Simulation summary

tetragonal Mn₂Al₂Si(113) (space group P4/nmm) by DFT (r2SCAN) => surface energy 1.60 J/m²
cubic MgAuGa(211) (space group F4̄3m) by DFT (r2SCAN) => surface energy 0.89 J/m²
trigonal Al₂Cr₄O₉ (space group P321) by hybrid DFT (HSE06) => volume 9.2 Å³ per atom
orthorhombic CuInHfSe₃ (space group Cmcm) by r2SCAN+rVV10 => net magnetic moment 0.00 μB per atom
monoclinic Sm₃RhTe₂ (space group C2/m) by DFT (r2SCAN) => density 7.66 g/cm³, energy above competing phases 30 meV/atom, states at Fermi level 0.58 per eV per atom
Cs2SrSiO4 (space group P21/m) by DFT (r2SCAN) => volume 19.8 Å³ per atom
rock-salt YTe (space group Fm-3m) by DFT (r2SCAN) => density 6.14 g/cm³, cohesive energy 4.71 eV/atom, states at Fermi level 0.573 per eV per atom
triclinic Cs₂C₁₄Te₃(001) (space group P1̄) by r2SCAN+rVV10 => surface energy 0.11 J/m²
NbMo2O6 (space group P42/mnm) by DFT (r2SCAN) => density 6.11 g/cm³, energy above competing phases 54 meV/atom, cohesive energy 6.16 eV/atom, states at Fermi level 0.07 per eV per atom
trigonal Hf₄Hg₃TlN₂ (space group P3̄m1) by DFT (r2SCAN) => calculated band gap 0.00 eV
monoclinic Li₆HgSi₃Te₂S₈ (space group C2) by derived from HSE06, and from the study of doping limits (r2SCAN, against HSE06's band edges) => span between the two doping limits 0.10 eV
monoclinic YThSi₂(010) (space group P2₁/m) by DFT (r2SCAN) => surface energy 1.15 J/m²
Y3Ge5 (space group Fdd2), (021) surface by DFT (r2SCAN) => surface energy 0.93 J/m²
CaIrO3 (space group P21/c) by DFT (r2SCAN) => volume 11.9 Å³ per atom [experiment: CaIrO3 (Cmcm): volume 11.34 Å³/atom (298 K, diffraction)]
Ta12Nb3Hg3N7 (space group P-31m) by DFT (r2SCAN) => bulk modulus 237 GPa
monoclinic Ca₃CdZnAs₂S₂ (space group P2/m) by r2SCAN+rVV10 => bulk modulus 62 GPa
monoclinic BiSc₃Ti₅O₁₆ (space group C2/m) by DFT (r2SCAN) => electronic permittivity by r2SCAN 5.22
tetragonal SrCoAl (space group P4/nmm) by DFT (r2SCAN) => volume 23.8 Å³ per atom
NaNi2AlO6 (space group P2/m), (001) surface, no spin by r2SCAN+U+rVV10 (remark: may be polar) => surface energy 0.47 J/m²
monoclinic Cs₃Ta₁₈W₁₂Sn₂Sb₄ (space group C2/m) by r2SCAN+rVV10 => mean surface energy of the equilibrium shape 0.35 J/m², share of the equilibrium shape on its main form of face 89 %, flatness of the equilibrium shape 14.18, elongation of the equilibrium shape 1.11, sphericity of the equilibrium shape 0.35
tetragonal divanadium pentoxide (V₂O₅) (space group P4̄m2) by DFT (r2SCAN) => net magnetic moment 0.00 μB per atom
rhombohedral Nd₃Cu₃Sb₄ (space group R3̄m) by r2SCAN+rVV10 => volume 24.4 Å³ per atom
CuNbO3 (space group R-3) by hybrid DFT (HSE06) => calculated least direct gap 2.41 eV [experiment: CuNbO3 (C2/m): smallest direct gap 2.09 eV (powder, diffuse reflectance)]
cubic La₃Ga₃V₂O₁₂ (space group Ia3̄d) by hybrid DFT (HSE06) => calculated band gap 3.20 eV
trigonal Mg₂PdAu₅Zn₂Al₂ (space group P3̄m1) by DFT (r2SCAN) => density 11.49 g/cm³, energy above competing phases 50 meV/atom, cohesive energy 3.35 eV/atom, states at Fermi level 0.24 per eV per atom
orthorhombic Mn₃Ir₅ (space group Cmmm) by DFT (r2SCAN) => largest atomic moment 3.52 μB, magnetisation 0.22 T, size of the spin polarisation at Fermi level 49 %, lead of parallel spins over the best other order -201 meV per magnetic atom
cubic W₃Cu₂SiC(111) (space group Fd3̄m), slab: large by DFT (r2SCAN) => adsorption energy of N by r2SCAN -1.93 eV, adsorption energy of O by r2SCAN -1.97 eV, adsorption energy of N less that of O by r2SCAN 0.04 eV
cubic Sr₂Al₃O₆ (space group I4̄3m) by DFT (r2SCAN) => calculated band gap 0.82 eV
B1 cerium(III) nitride, spin polarization neglected by DFT (r2SCAN) => density 8.01 g/cm³, cohesive energy 6.06 eV/atom, states at Fermi level 1.167 per eV per atom [experiment: CeN (Fm-3m): cohesive energy 293 kcal/mol (six-coordinate structure); CeN (cubic, Fm-3m): density 8.09 g/cm³ (theoretical)]
Ti3Mo2Si3C (space group P63/mcm) by DFT (r2SCAN) => volume 13.5 Å³ per atom
orthorhombic Cs₂CdZnSc₂Se₃S₃ (space group Amm2) by DFT (r2SCAN) => net magnetic moment 0.00 μB per atom
CuZnBeAlTe4 (space group I-4) by hybrid DFT (HSE06) => calculated least direct gap 2.59 eV, calculated band gap with spin-orbit coupling 2.33 eV